First-principles data

compound & symmetry & system & experimental value & method & remark & result \\
\hline
LaYO3 & P-3m1 & - & - & PBE & - & calculated band-gap energy 3.97 eV \\
full-Heusler TiNi$_2$In & - & - & - & PBEsol & - & density of states within about 0.2 eV of the Fermi energy 0.866 states/eV per atom; ⟨v$_F$⟩ 2.867 10⁵ m/s \\
monoclinic Ge1 Ir4 Pd4 Si7 & Pm, #6 & - & - & PBEsol & - & density of states within about 0.4 eV of the Fermi energy 0.240 states/eV per atom \\
HfTi3Si2Ge2 & Pm & - & - & revPBE & doubtful: it includes the strain energy of another functional's geometry & formation energy -0.65 eV/atom \\
Na4HgTl3 & P-4m2 & - & - & PET-OMAD-S (machine-learned potential) & - & compression modulus 22 GPa \\
trigonal molybdenum titanium nitride (Mo$_5$TiN$_6$) & P$\bar{3}$m1, #164 & - & - & WC & - & density of states within about 0.4 eV of the Fermi energy 0.641 states/eV per atom \\
SnSi2Ge3 & I-4m2 & - & - & SCAN & doubtful & electron effective mass 0.06 m_e \\
trigonal magnesium cadmium zinc telluride (MgCdZnTe$_3$) & P3m1, #156 & - & - & MACE-MPA-0+D3(BJ) (machine-learned potential) & - & average volume per atom 32.2 Å^3/atom \\
molybdenum (Mo) & - & 10 GPa & Mo (Im-3m) at ambient pressure: volume = 15.57 Å³/atom (diffraction) & PBEsol & - & average volume per atom 14.8 Å^3/atom \\
orthorhombic tantalum vanadium silicide (TaVSi$_4$) & C222, #21 & - & - & PET-OMat-S (machine-learned potential) & - & G$_{Hill}$ 129.3 GPa; Young's modulus (Voigt–Reuss–Hill average) 312.4 GPa; E − E(P2 ordering) -1.868 meV atom⁻¹; ν$_H$ 0.208; aggregate compressional wave velocity V$_P$ 7.130 km s⁻¹; transverse sound velocity v$_t$ of the polycrystalline aggregate 4.331 km s⁻¹ \\
tetragonal scandium indium nitride (ScInN$_2$) & P4/mmm, #123 & - & - & PBE & - & G$_{Hill}$ 113.3 GPa; Young's modulus (Voigt–Reuss–Hill average) 281.0 GPa; C11 359.9 GPa; C12 68.57 GPa; C13 121.4 GPa \\
trigonal Nb2 S3 Se1 & P3m1, #156 & - & - & PBE+D3(BJ) & - & ρ 5.162 g/cm³; average nearest-neighbor distance ⟨d$_{NN}$⟩ 2.486 Å; lattice parameter along the a axis 3.332 Å; lattice parameter c 12.07 Å; mean bond length between the Nb site and its 6 nearest neighbours 2.498 Å \\
ZnSnN2 & P3m1 & - & - & rSCAN & - & calculated band-gap energy 0.00 eV \\
rhombohedral sodium platinum sulfide (NaPt$_2$S$_3$) & R$\bar{3}$m, #166 & - & - & PBEsol & without LO-TO splitting & highest-frequency Γ mode without LO–TO splitting 356 1/cm \\
GaAlNAs & Pmm2 & - & - & PBE & - & maximum first-shell bond length around nitrogen 2.116 Å \\
Nb3AsP2 & Fdd2 & - & - & LAK & doubtful: it includes the strain energy of another functional's geometry & E − E(C2 ordering) 4.508 meV atom⁻¹ \\
ordered In₀.₂₅Ga₀.₂₅Al₀.₅N & I4̄ & uniaxial strain ε = +1.2% along [100] & - & LDA & - & ΔE vs. the undeformed cell 0.827 meV atom⁻¹; axial stress under uniaxial loading (tensile positive) 1.977 GPa \\
trigonal scandium indium aluminum nitride (ScInAl$_2$N$_4$) & P3m1, #156 & -3% equibiaxial strain in (10$\bar{1}$0) & - & PBEsol & - & ΔE vs. the undeformed cell 19.94 meV atom⁻¹; mean in-plane stress σ$_∥$ (positive = tensile) -8.471 GPa \\
indium(III) arsenide (InAs) & - & 3 GPa & InAs (zinc blende, F-43m) at ambient pressure: band gap = 0.36 eV & HSE06 & - & calculated band-gap energy 0.76 eV \\
monoclinic hafnium titanium oxide (HfTi$_3$O$_8$) & C2/m, #12 & +1.2% equibiaxial strain in (001) & - & PET-OMat-S (machine-learned potential) & - & ΔE vs. the undeformed cell 3.041 meV atom⁻¹; mean in-plane stress σ$_∥$ (positive = tensile) 3.680 GPa \\
GaS & - & sheet, +2.4% biaxial strain in its plane & - & RPBE & - & ΔE vs. the undeformed cell 8.430 meV atom⁻¹; mean in-plane 2D stress (positive = tensile) 1.964 N/m \\
hexagonal hafnium zirconium nitride (HfZrN$_2$) & P$\bar{6}$m2, #187 & +2.25% biaxial strain in (10$\bar{1}$0), no Poisson relaxation & - & LDA & doubtful & ⟨v$_F$⟩ 4.641 10⁵ m/s \\
MgGeAs2 & I-42d & on the lattice of CdGeAs2 & - & PBE0@PBE & - & calculated lowest direct band-gap energy E$_{dir}$ 1.881 eV \\
orthorhombic hafnium tin oxide (HfSn$_3$O$_8$) & Fmm2, #42 & 3 GPa & - & PBEsol & - & calculated band-gap energy 2.80 eV \\
monoclinic hafnium niobium vanadium oxide (HfNbV$_2$O$_8$) & C2/m, #12 & - & - & RPBE & - & largest local magnetic moment (spin contribution) 1.453 μB \\
orthorhombic Nb-W-Mo compound Nb$_2$WMo & Cmm2, #35 & uniaxially strained by +0.8% along [100] & - & PBE & - & average volume per atom 17.0 Å^3/atom \\
rhombohedral Ge1 Mg1 O6 Ti2 & R3, #146 & -3% equibiaxial strain in (11$\bar{2}$0) & - & PBEsol & - & calculated lowest direct band-gap energy E$_{dir}$ 1.765 eV \\
orthorhombic Ge2 O6 Zr1 & C222, #21 & - & - & r2SCAN & - & electron effective mass 0.79 m_e \\
monoclinic molybdenum niobium titanium oxide (MoNbTi$_2$O$_8$) & C2/m, #12 & 2 GPa & - & PBEsol & - & density of states within about 0.4 eV of the Fermi energy 0.438 states/eV per atom; near-E$_F$ spin polarization 19.94 %; largest local magnetic moment (spin contribution) 0.647 μB \\
ZrHfSi2 & P21/m & on the lattice of ZrTiSi2 & - & r2SCAN & - & density of states within about 0.2 eV of the Fermi energy 0.214 states/eV per atom \\
PtSi & P4/nmm & - & PtSi (B31, Pnma): band gap = 0 eV (a metal, no gap) & PBE & - & calculated band-gap energy 0.00 eV \\
rhombohedral sodium thallium oxide (NaTlO$_2$) & R$\bar{3}$m, #166 & - & - & PBEsol & - & calculated lowest direct band-gap energy E$_{dir}$ 0.739 eV \\